Simulation summary

crystal, symmetry, system, theory, result, observed
Sn3Pt2IrRu3Ti3, Imm2, -, DFT (r2SCAN), theoretical energy gap 0.00 eV, -
PtNi5Si3, Amm2, -, DFT (r2SCAN), heat of formation -0.53 eV atom⁻¹, -
PdNiK4Se4, C2/m, on the lattice of K4NiPdTe4, hybrid DFT (HSE06), theoretical min. direct gap 2.060 eV, -
ScAlO3, P21/m, -, DFT (r2SCAN), theoretical energy gap 5.43 eV, -
alpha-germanium monotelluride, -, -, MACE-MPA-0 (machine-learned potential), mean atomic volume 28.6 Å3/atom, GeTe (Fm-3m): volume 27.27 Å³/atom (diffraction)
Cd5Sr, F-43m, -, hybrid DFT (HSE06), heat of formation -0.15 eV atom⁻¹, -
Nb2CoAl4, Cm, -, PET-OMat-S (machine-learned potential), G_Hill 49.55 GPa; polycrystalline Young's modulus (Hill) 131.3 GPa; ν_H 0.325; longitudinal wave velocity of the polycrystalline aggregate 5.949 km s⁻¹; polycrystalline shear wave velocity 3.032 km s⁻¹; Debye characteristic temperature from elastic data 405.5 K, -
CaBa2Te3, P-3m1, -, SevenNet-0+D3(BJ) (machine-learned potential), mean atomic volume 38.1 Å3/atom, -